Task: estimate the PBE0@PBE result for Si2CGe [I-42d, no. 122].
Answer: theoretical band gap E_g 1.74 eV

Q: What does DFT-PBEsol give for Ge2SiC [Pmm2, no. 25] (at 2.5 GPa)?
A: The volume is 16.2 Å³/atom.

Q: What does DFT-PBE give for AlB3N4 [P-4m2, no. 115] (+1.5% biaxial strain in the (110) plane)?
A: The volume is 7.2 Å³/atom.

In the lab, InN (P63mc) shows a volume of 15.39 Å³/atom (diffraction).
Task: estimate the DFT-PBE result for zincblende InN.
Answer: volume 16.1 Å³/atom

Q: What does DFT-PBE give for KInH2Se2 [Pm] (remark: doubtful: it includes the strain energy of another functional's geometry)?
A: The E_f is -0.35 eV per atom.

Task: estimate the PBE+D3(BJ) result for CdAs2O6 [P-31m, no. 162].
Answer: average electron effective mass 0.25 m₀

Q: What does MACE-MPA-0 (machine-learned potential) give for a sheet of GaTe (-2.4% biaxial strain in its plane)?
A: The lowest optical phonon frequency at Γ (imaginary shown as negative) is 45.31 cm^-1.

Q: What does DFT-PBEsol give for ordered Sn0.5Ge0.25Si0.25O2 [Cmmm, no. 65] (-0.5% biaxial strain in the (010) plane) (remark: without LO-TO splitting)?
A: The highest phonon wavenumber at q = 0 (without LO–TO splitting) is 812 cm^-1.

Task: estimate the DFT-PBEsol result for ordered Si0.5Ge0.25Sn0.25 [P-4m2, no. 115].
Answer: a 4.075 Å, cell length c 5.782 Å, density 4.281 g/cm3, mean nearest-neighbor separation 2.468 Å, shortest Si nearest-neighbour distance 2.437 Å and distance from silicon to the furthest atom in its first coordination sphere 2.562 Å

Q: What does PET-OMat-S (machine-learned potential) give for GaAlNP [P3m1, no. 156] (+1% uniaxial strain along [0001])?
A: The volume is 15.5 Å³/atom.

Q: What does PBE+rVV10L give for IrVO3 [R3c, no. 161] (remark: not the ground state; doubtful: the gap is so narrow that the bands may be inverted)?
A: The average electron effective mass is 2.16 m₀.

Task: estimate the DFT-PBEsol result for Pb2ZrSnO6 [Amm2, no. 38].
Answer: average electron effective mass 0.33 m₀

Task: estimate the PET-OMAD-S (machine-learned potential) result for PbCdSeTe [P3m1, no. 156].
Answer: volume 35.4 Å³/atom

Q: What does DFT-PBE give for PtPd2NiSi4 [Pm, no. 6] (+2.4% biaxial strain in the (100) plane)?
A: The a is 5.412 Å, the b-axis lattice constant is 3.572 Å, the cell length c is 6.155 Å, the density is 8.081 g/cm3, the mean nearest-neighbor separation is 2.411 Å and the shortest Pt nearest-neighbour distance is 2.490 Å.

Task: estimate the PBE+D4 result for InGaO2 [P63/mmc].
Answer: volume 13.0 Å³/atom

Task: estimate the DFT-PBE result for ordered Ta2Mo0.5W0.5Co [P4/mmm, no. 123] (+0.75% biaxial strain in the (110) plane).
Answer: a 4.474 Å, cell length c 6.373 Å, density 14.60 g/cm3, mean nearest-neighbor separation 2.745 Å, shortest Mo nearest-neighbour distance 2.744 Å and distance from molybdenum to the furthest atom in its first coordination sphere 2.744 Å